Compound; Space group; Case; Method; Remark; Result; experiment
Pt₉MnZr₂; P4/mmm, #123; -; rSCAN; -; "density of states within about 0.4 eV of the Fermi level 0.513 states/eV per atom; spin polarisation near the Fermi level 9.88 %; largest spin moment on one atom 4.169 μB"; -
Fe7Si2O12; C2/c; -; HSE06 hybrid DFT; -; largest spin moment on one atom 4.013 μB; -
yttrium monophosphide (YP); Pm3̄m, #221; -; PET-OMat-S (machine-learned potential); -; volume 21 Å³/atom; YP (Fm-3m): volume 22.69 Å³/atom (diffraction)
Lu₃Y₂LaO₉; Cm, #8; -; PBE0; -; theoretical band gap 6.2 eV; -
CrAgLiO₄; I4̄, #82; +3.6% uniaxial strain along [001]; HSE06 hybrid DFT; -; volume 15 Å³/atom; -
MgAg2MnO4; P2/m; -0.75% biaxial strain in the (001) plane; HSE06 hybrid DFT; -; "lattice constant a 5.184 Å; lattice constant b 2.947 Å; lattice constant c 6.404 Å; density 6.360 g/cm³; mean distance to the nearest neighbour 1.961 Å; shortest distance from Ag to its first shell of neighbours 2.077 Å"; -
Mo₂Ti; Fd3̄m, #227; -; EAM (force field); without LO-TO splitting; top optical phonon 322 cm-1; -
K₂TeO₂F₄; I4/m, #87; -; DFT (PBEsol); doubtful; hole mass (harmonic mean over directions) 7.405 m_e; -
SnFeBiSrO₆; R3, #146; -; optB88-vdW+U; not the ground state; net moment 0.5 μB/atom; -
CsAgO2; Pmmm; -; DFT (PBEsol); doubtful; "mean electronic relative permittivity 5.630; long-wavelength refractive index (mean over directions) 2.373"; -
NaSbTe₂; Amm2, #38; P1 order with 50% unlike pairs; HSE06 hybrid DFT; -; energy relative to the C2/c order 14.93 meV/atom; -
Ag2HgSiSe2Te2; Cm; Cm order with 58% unlike pairs; HSE06 hybrid DFT; -; theoretical band gap 0.7 eV; -
Sc₄ZnMgSe₈; F4̄3m, #216; +1% biaxial strain in the (001) plane; DFT (PBEsol); -; theoretical band gap 0.4 eV; -
LT-PtTiGe; -; -; HSE06 hybrid DFT; -; "lattice constant a 5.930 Å; density 10.05 g/cm³; mean distance to the nearest neighbour 2.568 Å; shortest distance from Pt to its first shell of neighbours 2.568 Å; longest distance from Pt to its first shell of neighbours 2.568 Å"; a = 5.935 Å (powder, diffraction)
Al₂Pt₅Mg; I4/mmm, #139; -; r2SCAN meta-GGA; -; "lattice constant a 4.032 Å; lattice constant c 14.59 Å; density 14.75 g/cm³; mean distance to the nearest neighbour 2.643 Å"; -
zirconium digermanide (ZrGe₂); P6/mmm, #191; -; HSE06 hybrid DFT; -; theoretical band gap 0.0 eV; ZrGe2 (oC12 (ZrSi2), Cmcm): band gap 0 eV (a metal, no gap)
ZnBaSb₂; P4/nmm, #129; -; HSE06 hybrid DFT; -; density of states within about 0.2 eV of the Fermi level 0.119 states/eV per atom; -
Ag₅Co₆Ir; Cmmm, #65; -; r²SCAN+rVV10; -; "density of states within about 0.4 eV of the Fermi level 0.634 states/eV per atom; spin polarisation near the Fermi level -59.23 %; largest spin moment on one atom 2.076 μB"; -
Tl₂MgSe₄; P4̄2m, #111; -; DFT (PBEsol); -; volume 29 Å³/atom; -
33R-SiC; R3m; +2.4% biaxial strain in the (10-10) plane, other dimensions held; HSE06 hybrid DFT; -; theoretical band gap 2.7 eV; unstrained SiC (33R, R3m): band gap 3.0 eV
InAl₂Co₄Mn; Pmmm, #47; -; r²SCAN+rVV10; doubtful; "density of states within about 0.2 eV of the Fermi level 0.362 states/eV per atom; spin polarisation near the Fermi level 50.14 %; largest spin moment on one atom 3.317 μB"; -
manganese monogermanide (MnGe); P6/mmm, #191; no spin; DFT-LDA; -; "density of states within about 0.4 eV of the Fermi level 1.427 states/eV per atom; energy relative to the ferromagnetic start 201.5 meV per Mn atom"; -
molybdenum(VI) oxide (MoO₃); Cmcm, #63; -0.8% biaxial strain in the (100) plane; DFT-LDA; -; theoretical band gap 0.0 eV; unstrained MoO3 (orthorhombic, Pnma): band gap 3.03 eV (powder, UV-vis diffuse reflectance)
Nb2MoAl12; Cm; -0.5% uniaxial strain along [010]; r2SCAN meta-GGA; -; "longest distance from Mo to its first shell of neighbours 2.842 Å; mean transverse strain 0.115 %"; -